Computed values

Experiment gives Mo2N (I41/amd) a volume of 11.76 Å³/atom (diffraction). Mo2N in P-31m, trigonal was studied in OFR2, where its volume equals 12.1 Å³/atom. HfRhPdZn in I-4m2, tetragonal was studied in r²SCAN, where its volume equals 15.4 Å³/atom. Within HSE12s, TiVCSi in P-3m1 (-1.6% uniaxial strain along [0001]) is found to have a volume of 11.6 Å³/atom. As measured, NaScO2 (R-3m) has a volume of 11.77 Å³/atom (diffraction). Within r²SCAN, O3-NaScO2 in R-3m, rhombohedral is found to have a volume of 11.7 Å³/atom. MoAl8 in I4/mmm, tetragonal was studied in r²SCAN, where its volume equals 15.6 Å³/atom. Within PET-MAD-S 1.6 (machine-learned potential), Sr2Zn3Al5 in P-4m2 is found to have a volume of 21.0 Å³/atom. Within r²SCAN, Tl6WO12 in R-3, rhombohedral is found to have a volume of 13.7 Å³/atom. Na2CdBr4 in Cmmm, orthorhombic was studied in rSCAN, where its volume equals 29.0 Å³/atom. Within rVV10, C8H26Al2N4 in P-1, triclinic (at 1.5 GPa) is found to have a volume of 7.5 Å³/atom. Ba2InBi5 in I4mm, tetragonal was studied in PBEsol, where its volume equals 32.3 Å³/atom. In experiments on MoPt2 (Immm) at ambient pressure, the volume is 15.06 Å³/atom (diffraction). Within rev-vdW-DF2, MoPt2 in Immm, orthorhombic (at 8 GPa) is found to have a volume of 14.8 Å³/atom. In experiments on C8H7BrO2Ru (P-1), the volume is 12.71 Å³/atom (298 K, diffraction). Within rVV10, C8H7BrO2Ru in P-1, triclinic is found to have a volume of 11.8 Å³/atom. Within PBEsol, Be4RuGe in F-43m is found to have a volume of 9.5 Å³/atom. Within SevenNet-0+D3(BJ) (machine-learned potential), MgZn2S3 in I-4m2 is found to have a volume of 20.4 Å³/atom. InAlBi2 in Amm2 was studied in PBEsol, where its volume equals 34.9 Å³/atom. Within PBEsol, PdSiSe in Pca21, orthorhombic is found to have a volume of 17.4 Å³/atom. Within SevenNet-0 (machine-learned potential), Cs4RbAuO2Te in P4/mmm is found to have a volume of 39.5 Å³/atom. Within SevenNet-l3i5 (machine-learned potential), Fe3Co3Ni in I4mm, tetragonal (+1.2% biaxial strain in the (110) plane) (remark: doubtful: it relaxed to a cell whose proportions differ from the given one's by over 8%) is found to have a volume of 11.5 Å³/atom. In5GaAlN7 in R3m (-1.5% uniaxial strain along [0001]) was studied in PET-MAD-S 1.6 (machine-learned potential), where its volume equals 11.4 Å³/atom. PbTaNbO6 in P-1, triclinic (P-1 order with 67% unlike pairs) was studied in r²SCAN, where its volume equals 14.9 Å³/atom. Within SevenNet-l3i5 (machine-learned potential), BeSiSb2 in Fdd2, orthorhombic is found to have a volume of 24.6 Å³/atom. ZrAgGe in I4/mmm was studied in PET-OMat-S (machine-learned potential), where its volume equals 18.8 Å³/atom. Within PBEsol, SnGe3Se4 in Pmmm, orthorhombic is found to have a volume of 22.8 Å³/atom. Within MACE-MPA-0 (machine-learned potential), Hf5Bi4 in I4/m, tetragonal (+1.6% biaxial strain in the (001) plane) is found to have a volume of 26.4 Å³/atom. LaCoSi in P4/nmm, tetragonal was studied in PBEsol, where its volume equals 19.1 Å³/atom. Within PBEsol, WGaP in C2, monoclinic (+1.5% biaxial strain in the (001) plane) (remark: doubtful: it relaxed to a cell whose proportions differ from the given one's by over 8%) is found to have a volume of 14.2 Å³/atom. Within r²SCAN, Rb2BaZn2S4 in P-1, triclinic (P-1 order with 25% unlike pairs) is found to have a volume of 29.5 Å³/atom. Within HSE06, wolframite-type GaTaO4 (-1% biaxial strain in the (010) plane) is found to have a volume of 10.5 Å³/atom. Within LDA, CoNi2Zn in P4/mmm, tetragonal is found to have a volume of 10.6 Å³/atom. In the lab, CF4 (C2/c) at ambient pressure shows a volume of 13.28 Å³/atom (diffraction). alpha-CF4 (at 3 GPa) was studied in PBEsol+D3(BJ), where its volume equals 10.2 Å³/atom. Within SevenNet-0 (machine-learned potential), CuAl2-type In2Cu in I4/mcm, tetragonal is found to have a volume of 20.4 Å³/atom. CaCuAs in P63/mmc, hexagonal was studied in PET-MAD-S 1.6 (machine-learned potential), where its volume equals 19.9 Å³/atom.